Formula & Space group & Case & measured & Theory & Remark & Result \\
\hline
Ru$_2$CuAl$_5$ & Pmm2 & - & - & DFT (PBEsol) & - & volume 13.7 Å3/atom \\
Mo$_2$CoNiSi$_2$ & R$\bar{3}$m & - & - & optB88-vdW & - & DOS within ~0.2 eV of E$_F$ 0.645 states/eV per atom \\
Hf$_2$ZrVO$_8$ & Pmm2 & - & - & DFT (PBE) & - & net magnetic moment μ 0.08 μB/atom \\
15R-SiC & R3m & +1.2% biaxial strain in the (0001) plane & unstrained SiC (15R, R3m): band gap = 2.9 eV (300 K) & GFN1-xTB (tight binding) & - & calculated bandgap 2.30 eV \\
lead zirconate titanate 50/50 (Pb$_2$ZrTiO$_6$) & P4/mmm & - & - & r2SCAN meta-GGA & doubtful & average electron effective mass 0.80 m₀ \\
Pb$_4$Se$_3$Te & C2/m & +0.75% biaxial strain in the (100) plane & - & PET-MAD-S 1.6 (machine-learned potential) & - & volume 31.2 Å3/atom \\
SnZnS$_2$ & - & isolated sheet & - & r2SCAN meta-GGA & doubtful & ionization energy 6.66 eV \\
MgGeO$_2$ & C2/m & - & - & DFT-LDA & - & hole effective mass (harmonic mean over directions) 0.684 m₀ \\
In$_2$SbBi & P4mm & - & - & DFT-LDA & - & DOS within ~0.2 eV of E$_F$ 0.290 states/eV per atom; average v$_F$ 6.431 10⁵ m/s \\
WGe & P-6m2 & - & - & DFT (PBE) & - & DOS within ~0.2 eV of E$_F$ 0.296 states/eV per atom; average v$_F$ 4.813 10⁵ m/s \\
Rh2O3(II)-type indium sesquioxide & - & +4.5% shear strain between [010] and [100] & - & DFT (PBE) & - & E(ε) − E(0) 5.856 meV/atom; τ 3.244 GPa \\
TiSnS$_4$ & P3m1 & at 0.5 GPa & - & GLLB-SC & - & hole effective mass (harmonic mean over directions) 0.771 m₀ \\
rock-salt ScN & Fm-3m & - & band gap = 0.9 eV & HSEsol & - & calculated bandgap 0.84 eV \\
Au$_4$O$_3$S$_3$ & C2 & - & - & DFT-LDA & - & volume 16.2 Å3/atom \\
Mg5CdO6 & P2/m & - & - & DFT (PBE) & - & average Cd-site bond length (6 nearest neighbors) 2.299 Å \\
Mo$_2$S$_3$Se & C2/m & +1.6% biaxial strain in the (100) plane & - & PBE+D3(BJ) & - & hole effective mass (harmonic mean over directions) 0.710 m₀; E(ε) − E(0) 6.967 meV/atom; mean in-plane normal stress in the tension-positive convention 3.993 GPa \\
InAl$_4$P$_5$ & R3m & -3% uniaxial strain along [0001] & - & DFT (PBE) & doubtful: the differences between the cells may be largely numerical noise or rounding & average electron effective mass 0.35 m₀ \\
Ba$_2$BiSbO$_6$ & R$\bar{3}$ & +1.6% biaxial strain in the (10-10) plane & - & MACE-MPA-0 (machine-learned potential) & - & lowest ω$_{opt}$(Γ) (< 0 if imaginary) 56.47 1/cm \\
YScGaN$_3$ & P3m1 & -1% biaxial strain in the (0001) plane & - & DFT (PBE) & - & unit-cell edge length a 3.235 Å; cell length c 7.815 Å; density 5.757 g cm⁻³; nearest-neighbor distance averaged over all atoms 2.252 Å; smallest first-neighbour distance of yttrium 2.358 Å; distance from Y to its farthest first-shell neighbor 2.360 Å \\
Mg$_5$Zn$_2$O$_7$ & C2/m & -1.5% biaxial strain in the (100) plane & - & DFT (PBE) & - & average electron effective mass 0.30 m₀ \\
SnSiO$_4$ & I$\bar{4}$ & +1% biaxial strain in the (110) plane & - & DFT (PBEsol) & - & average electron effective mass 0.61 m₀ \\
Sn$_3$PtS$_6$Se$_2$ & Cm & - & - & r2SCAN+D3(BJ) & - & hole effective mass (harmonic mean over directions) 0.600 m₀ \\
Mg$_2$CaSn$_2$S$_5$ & I4/mmm & - & - & SevenNet-0 (machine-learned potential) & - & volume 22.4 Å3/atom \\
FeCoB$_2$ & Amm2 & - & - & rSCAN & - & net magnetic moment μ 0.26 μB/atom \\
palladium(IV) oxide (PdO$_2$) & I4$_1$/amd & -1% uniaxial strain along [001] & - & DFT (PBE) & - & ⟨ε$_⊥$⟩ 0.162 % \\
Co$_3$NiCu$_3$Hg & P$\bar{6}$m2 & - & - & DFT (PBE) & doubtful: it includes the strain energy of another functional's geometry & enthalpy of formation 0.27 eV atom⁻¹ \\
SnSi3O8 & C2/m & - & - & DFT-LDA & - & hole effective mass (harmonic mean over directions) 1.428 m₀ \\
AlB2-type HfB2 & P6/mmm & - & volume = 9.90 Å³/atom (diffraction) & DFT-LDA & - & volume 9.5 Å3/atom \\
LiNbBr$_3$ & P6$_3$/mmc & - & - & SevenNet-l3i5 (machine-learned potential) & doubtful: it relaxed to a cell whose proportions differ from the given one's by over 8% & bulk modulus 20 GPa \\
NbZrTiN$_3$ & P3m1 & - & - & PET-OMat-S (machine-learned potential) & - & lowest ω$_{opt}$(Γ) (< 0 if imaginary) 129.9 1/cm \\
Sr3CoC7 & Cmcm & - & - & DFT (PBE) & - & volume 15.2 Å3/atom \\
CaGe2O5 & P-1 & -1.5% uniaxial strain along [010] & unstrained CaGe2O5 (P-1): volume = 11.35 Å³/atom (diffraction) & DFT (PBE) & - & volume 11.8 Å3/atom \\